Computed values

crystal & space group & functional & volume [Å³/atom] & observed \\
\hline
Cs₂Hg₂P₂Se₆ & C2/m, No. 12 & r2SCAN+rVV10 & 31.6 & - \\
HgSb2I6 & P-31m & r2SCAN+rVV10 & 45.4 & - \\
NbRh₇ & Fm3̄m, No. 225 & DFT-r2SCAN & 14.1 & - \\
Sc₂NbRu₅Si₂ & P4/mbm, No. 127 & DFT-r2SCAN & 15.3 & - \\
beta-LaSc3(BO3)4 & R32 & DFT-r2SCAN & 11.1 & LaSc3(BO3)4 (Cc): volume 11.10 Å³/atom (diffraction) \\
Tl₂Np₂HfS₆ & C2/m, No. 12 & r2SCAN+rVV10 & 27.5 & - \\
V₃WTe₇Se & R3m, No. 160 & r2SCAN+rVV10 & 25.2 & - \\
La2Ir3Al5 & Ibam & DFT-r2SCAN & 19.1 & - \\
ZrIn & I4₁/amd, No. 141 & DFT-r2SCAN & 22.5 & - \\
Sb₃O₂S₃ & I4/mmm, No. 139 & r2SCAN+rVV10 & 18.9 & - \\
ferroelectric cesium dihydrogen phosphate & - & DFT-r2SCAN & 14.7 & volume 14.64 Å³/atom (diffraction) \\
Ti₂IrAu₂ & Cmmm, No. 65 & DFT-r2SCAN & 16.6 & - \\
GaVF₄ & C2/c, No. 15 & r2SCAN+U & 13.8 & - \\
Pu₅Pb₄ & P6₃/mcm, No. 193 & DFT-r2SCAN & 29.1 & - \\
FeCo₃ & Pmma, No. 51 & DFT-r2SCAN & 11.2 & - \\
FeCoRh₆ & P4/mmm, No. 123 & DFT-r2SCAN & 13.4 & - \\